DFT results

PBEsol+D3 run on InNaO2 in R-3m finished: calculated smallest direct gap = 2.112 eV [observed: band gap 3.9 eV (rhombohedral delafossite, powder, diffuse reflectance spectroscopy)]